Calculated properties

DFT-PBEsol run on rhombohedral strontium titanium oxide SrTiO₃(101̄1) [R3̄, #148], d_slab = 17.8 Å finished: ionization potential = 4.6 eV [observed: SrTiO3 (cubic perovskite, Pm-3m): ionisation energy = 7.5 eV ((001) face, photoelectron spectroscopy)]
hybrid DFT (HSE06) run on hexagonal magnesium scandium gold silicide MgScAu₂Si₂(112̄0) [P6̄m2, #187], d_slab = 8.4 Å (remark: doubtful: it includes the strain energy of another functional's geometry) finished: surface energy = 1.4 J/m2
DFT (r2SCAN) run on hexagonal Cd₃SSe₂(101̄0) [P6₃mc, #186], d_slab = 7.3 Å finished: surface energy = 0.3 J/m2
hybrid DFT (HSE06) run on tetragonal hafnium tantalum silicide HfTa₂Si₂ [P4/mbm, #127], neutral silicon on the hafnium site (Si_Hf), supercell of 40 atoms finished: density of states within about 0.4 eV of the Fermi level = 0.245 states/eV per atom